## norbergite-type Al3BO6
r2SCAN results
B0: 230 GPa

## hexagonal vanadium disilicide
r2SCAN results
B0: 188 GPa
measured: bulk modulus 167.2 GPa (single crystal, Hill average of measured single-crystal elastic constants)